First-principles data

We ran SCAN on ordered Ga₀.₂Al₀.₈As in I4̄m2 and found that its volume per atom is 22.8 Å³/atom.

When Mn₂Au₄Zn₃ in C2/m is calculated with HSE06, the calculated energy gap is 0.00 eV.

When Cu₂HgSnSe₄ in Pmm2 is calculated with PBEsol, the volume per atom is 24.3 Å³/atom. Measurements on Cu2HgSnSe4 (I-42m) find a volume of 24.25 Å³/atom (diffraction).

We ran r2SCAN on Ba₂Bi₂O₅ in P2₁/c (ε_[010] = -0.75%, uniaxial) and found that its longest Ba–neighbour distance in the first coordination sphere is 3.228 Å and its average strain perpendicular to the loading direction is 0.381 %.

We ran r2SCAN+rVV10 on PbC2O4 in C2/c and found that its minimum distance from O to its nearest neighbors is 1.256 Å and its longest O–neighbour distance in the first coordination sphere is 1.267 Å.

We ran MACE-MPA-0 (machine-learned potential) on V₇Mn in I4/mmm and found that its volume per atom is 12.9 Å³/atom.

We ran PBEsol on CaZrN₂ in P4/nmm and found that its volume per atom is 15.8 Å³/atom.

We ran PET-OMAD-S (machine-learned potential) on Hg₃Zn₃Se₄Te₂ in P3m1 and found that its E_f is -0.35 eV/atom.

When Ni₄RhAl₅ in P4/mmm is calculated with r2SCAN, the E_f is -0.78 eV/atom.

When SrAu2B2 in Fddd (on the lattice of SrIr2B2) is calculated with LDA, the average DOS within approximately ±0.2 eV of the Fermi level is 0.351 states/eV per atom.

We ran r2SCAN on WNi₇ in P6̄m2 and found that its single-crystal elastic constant C44 is 70.43 GPa, its isotropic Poisson ratio (VRH) is 0.333, its polycrystalline longitudinal elastic wave velocity v_l is 5.778 km s⁻¹, its transverse sound velocity v_t of the polycrystalline aggregate is 2.892 km s⁻¹ and its Debye temperature from elastic constants is 434.0 K.

When ZrNbSe₃Te in Pm (biaxial ε_∥ = +3%, (001) plane) is calculated with HSE12s, the average DOS within approximately ±0.4 eV of the Fermi level is 0.479 states/eV per atom.